Calculated properties

| formula | space group | system | measured | method | remark | result |
|---|---|---|---|---|---|---|
| Zr₄AgZn₃ | P4/mmm | - | - | BLYP | doubtful: it includes the strain energy of another functional's geometry | formation energy from the elements -0.2 eV per atom |
| Mg₃Y₆Al₂In | Immm | +3% shear strain between [010] and [001] | - | PBEsol | - | average DOS within approximately ±0.4 eV of the Fermi level 0.633 states/eV per atom; energy relative to the unstrained structure 4.234 meV/atom; shear stress 1.824 GPa |
| zinc blende GaN | - | +0.75% uniaxial strain along [111] | - | WC | - | energy relative to the unstrained structure 0.717 meV/atom; uniaxial stress (+ tensile, − compressive) 2.682 GPa |
| Al | I4/mmm | - | Al (Fm-3m): volume 16.41 Å³/atom (diffraction) | LDA | - | mean atomic volume 16 Å^3/atom |
| Mo2Si | P-62m | - | - | HSE06 | - | calculated electronic band gap 0.0 eV |
| MgZn3S4 | P-43m | -4.5% biaxial strain in the (001) plane | Zn0.75Mg0.25S (alloy, P63mc): band gap 3.95 eV (film, 300 K, optical transmission) | evGW0@PBEsol | - | calculated lowest direct bandgap 3.764 eV |
| In₃AlAs₃Sb | Pmm2 | at 2 GPa | - | PBEsol | - | lowest ω_opt(Γ) (< 0 if imaginary) 34.22 cm^-1 |
| HfSi₅Mo₂Ru₄ | I4/mmm | - | - | r2SCAN | - | formation energy from the elements -0.5 eV per atom |
| BaMg₃Te₄ | P6₃/mmc | - | - | HSE06 | - | calculated lowest direct bandgap 2.035 eV |
| Nb₄Mo₃Ir | Pmmm | - | - | LDA | doubtful: it includes the strain energy of another functional's geometry | formation energy from the elements -0.2 eV per atom |
| ZnSnF₆ | R3̄ | - | - | r2SCAN | - | formation energy from the elements -2.7 eV per atom |
| In₂STe₂ | Imm2 | - | - | WC | - | calculated lowest direct bandgap 0.959 eV |